| Formula | Symmetry | System | Functional | Remark | Result | experiment |
|---|---|---|---|---|---|---|
| Si3C2Sn | P3m1 | at 4 GPa | r2SCAN meta-GGA | - | mean atomic volume 14.8 Å³/atom | - |
| Ag1 Cu1 Fe2 Pt6 | Cm | - | PBEsol+SOC | - | magnetization M 0.76 μB per atom | - |
| Li4 O5 U1 | I4/m | +1.5% biaxial strain parallel to (001) | r2SCAN meta-GGA | - | frequency of the lowest Γ-point optical mode (negative values denote imaginary frequencies) 146.2 1/cm; direction-averaged optical dielectric constant 3.937; static refractive index n(0) averaged over directions 1.984; double refraction (ne − no) 0.063 | - |
| B20 CoSi | P213 | +3% biaxial strain in the (110) plane | LDA (VWN) | - | computed Eg 0.00 eV | - |
| Ba1 Ge3 Te4 | Pm | -0.75% biaxial strain parallel to (100) | GLLB-SC | - | orientationally averaged effective hole mass (harmonic average) 0.368 m0 | - |
| CaZnGe2O6 | R-3 | - | mBJ | - | conduction-band effective mass 0.52 m0 | - |
| Al1 Hf1 Mg2 | P4/mmm | - | MS2 | - | density of electronic states g(E) within roughly 0.2 eV on either side of the Fermi level 0.420 states/eV per atom; average band velocity magnitude at EF 5.478 10⁵ m/s | - |
| As1 B1 In3 P3 | Amm2 | - | PET-OMat-S (machine-learned potential) | without LO-TO splitting | maximum zone-center phonon frequency (no LO-TO splitting) 570 1/cm | - |
| Sn1 Y1 Zn1 | P63/mmc | +1% biaxial strain parallel to (0001), zero out-of-plane strain | r²SCAN+D3(BJ) | - | density of electronic states g(E) within roughly 0.2 eV on either side of the Fermi level 0.437 states/eV per atom; ΔE vs. the undeformed cell 2.770 meV/atom; mean in-plane stress (negative in compression) 1.932 GPa | - |
| Ba2BiTaO6 | C2/m | -0.75% uniaxial strain along [001] | GW (G0W0@HSE06) | - | computed Eg 3.85 eV | Ba2BiTaO6 (R-3): band gap 3.2 eV (film, 40 nm, optical absorption) |
| Bi1 Ca2 O6 Ta1 | C2/m | - | DFT (PBEsol) | - | mean atomic volume 13.8 Å³/atom | - |
| Al1 N4 Sc2 Y1 | Pmmm | - | PET-OMat-S (machine-learned potential) | - | frequency of the lowest Γ-point optical mode (negative values denote imaginary frequencies) -180.7 1/cm | - |
| InGa2TiP4 | P-42m | on the lattice of InGa2AlP4 | r2SCAN meta-GGA | - | mean nearest-neighbour distance 2.387 Å; mean bond length between the Ti site and its 4 nearest neighbours 2.411 Å | - |
| elemental nitrogen | R-3c | shear strain of +3.6% between the [1-100] and [11-20] directions | HSE06+D3(BJ) | - | computed Eg 9.35 eV | N2 (Pa-3): optical gap 8.5 eV (film, 6 K, VUV absorption) |
| Lu4FeZn3 | P4/mmm | - | PET-OMat-S (machine-learned potential) | - | B0 62 GPa | - |
| Au6 Cr1 In1 | P4/mmm | without spin polarization | WC | - | computed Eg 0.00 eV | - |
| Ag3 N1 O3 Se1 | R3c | - | DFT (PBEsol) | - | B0 52 GPa | - |
| Ca1 Na1 Sn1 Tl1 | F-43m | - | rev-vdW-DF2 | - | E_form -0.41 eV atom⁻¹ | - |
| Ti3Ta2AlC2 | P3m1 | on the lattice of Zr3Ta2AlC2 | r2SCAN meta-GGA | - | mean nearest-neighbour distance 2.402 Å; average distance from the Ti site to its first coordination shell 2.894 Å | - |
| Li2 Pb1 Si1 | F-43m | - | WC | - | density of electronic states g(E) within roughly 0.2 eV on either side of the Fermi level 0.354 states/eV per atom; average band velocity magnitude at EF 5.942 10⁵ m/s | - |
| MgMnIr2 | R-3m | - | r2SCAN meta-GGA | - | magnetization M 0.00 μB per atom | - |
| As2 V3 | P4/m | - | r2SCAN meta-GGA | doubtful | unit-cell parameter a 9.494 Å; lattice constant c 3.339 Å; ρ_calc 6.679 g/cc; mean nearest-neighbour distance 2.487 Å | a = 9.413, c = 3.336 Å (diffraction) |
| Cu1 In1 S2 | R-3m | - | r2SCAN meta-GGA | doubtful | orientationally averaged effective hole mass (harmonic average) 0.756 m0 | Cu1 In1 S2 (roquesite, I-42d): hole mass 1.3 m_e (Hall effect) |
| Ge2 Nb1 V1 | P-6m2 | P = 5 GPa | DFT-LDA | - | magnetization M 0.38 μB per atom | - |